First-principles data

Crystal  Space group  Case  experiment  Method  Remark  Result
KNa2CaH5  Immm  -  -  PET-OMat-S (machine-learned potential)  -  lowest optical phonon at the zone centre (negative if imaginary) -168.0 cm⁻¹
CaTe  P63/mmc  +0.5% uniaxial strain along [1-100]  unstrained CaTe (Fm-3m): optical gap 4.1 eV  DD-r²SCANH  -  calculated band gap 2.86 eV
Sr2HfSe4  I4/mmm  -  -  r2SCAN meta-GGA  -  calculated smallest direct gap 0.905 eV
TaIrNiZn  I-4m2  -  -  SevenNet-l3i5 (machine-learned potential)  -  bulk modulus 204 GPa
Ta4GaInC2  P-6m2  -  -  DFT (PBEsol)  -  volume 14.6 Å³/atom
zirconium silicate  F-43m  -  ZrSiO4 (I41/amd): band gap 7.1 eV (estimate from synchrotron-excited luminescence spectra)  SCAN  -  calculated band gap 5.39 eV
HfCr2N  P4/nmm  fixed HfV2N cell  -  r2SCAN meta-GGA  without LO-TO splitting  highest zone-center phonon frequency 527 cm-1
Sn2SeS  Cm  -  -  r2SCAN meta-GGA  -  volume 32.5 Å³/atom
CdB2TiO6  R-3  -  -  r²SCAN+rVV10  -  hole mass (harmonic mean over directions) 1.101 m_e
V10CoNi  C2/m  -  -  MACE-MPA-0 (machine-learned potential)  -  shear modulus (Hill average) 57.99 GPa; Young's modulus (Hill average) 158.2 GPa; highest zone-centre vibration of the computed cell 240.3 cm⁻¹; Poisson's ratio (Hill average) 0.364; longitudinal speed of sound in a polycrystal 6.351 km/s; transverse speed of sound in a polycrystal 2.937 km/s
FePt2Ni  P4/mmm  uniaxial [001] strain of -2.25%  -  rev-vdW-DF2  -  net magnetic moment 1.16 μB/atom
Ca3NF3  P2_1/m  -  -  GLLB-SC  -  mean electron effective mass 0.56 m_e
NbMoVCrC2  P4mm  -  -  DFT (PBEsol)  -  lowest optical phonon at the zone centre (negative if imaginary) 164.5 cm⁻¹
Sr2MgP2  Cmc21  -  -  DFT-LDA  -  mean electron effective mass 0.37 m_e
BaZrP2  R-3m  -  -  PET-OMat-S (machine-learned potential)  -  lowest optical phonon at the zone centre (negative if imaginary) 93.82 cm⁻¹
α-O  C2/m  -  -  BLYP+D3  -  net magnetic moment 1.00 μB/atom
KIF2  P6_3/mmc  -  -  GLLB-SC  -  calculated smallest direct gap 3.642 eV
Ca4YScTe6  C2/m  -  -  r²SCAN+SOC  -  density of states within about 0.4 eV of the Fermi level 0.444 states/eV per atom
KRhS2  P-3m1  -  -  DFT (PBEsol)  -  mean electron effective mass 0.42 m_e
Ti2ZrMo2  R-3m  -  -  HSE06 hybrid DFT  -  density of states within about 0.2 eV of the Fermi level 0.705 states/eV per atom
NbSnPtS6  P3m1  -  -  optB88-vdW  -  density of states within about 0.2 eV of the Fermi level 0.286 states/eV per atom
NbTiWSi6  P2  -  -  DFT (PBEsol)  -  density of states within about 0.2 eV of the Fermi level 0.353 states/eV per atom; shear modulus (Hill average) 152.0 GPa; Young's modulus (Hill average) 360.4 GPa; Poisson's ratio (Hill average) 0.185; longitudinal speed of sound in a polycrystal 7.726 km/s; transverse speed of sound in a polycrystal 4.803 km/s
NiCoO2  R-3m  +3.6% biaxial strain in (0001), no Poisson relaxation  -  HSE06 hybrid DFT  -  density of states within about 0.2 eV of the Fermi level 0.090 states/eV per atom; energy relative to the unstrained cell 31.71 meV/atom; mean in-plane stress, positive in tension 13.88 GPa
potassium azide  R-3m  +6.75% shear deformation between [1-100] and [11-20]  unstrained KN3 (I4/mcm): electronic permittivity 2.3  r2SCAN meta-GGA  -  lowest optical phonon at the zone centre (negative if imaginary) 121.2 cm⁻¹; mean electronic relative permittivity 2.143; long-wavelength refractive index (mean over directions) 1.464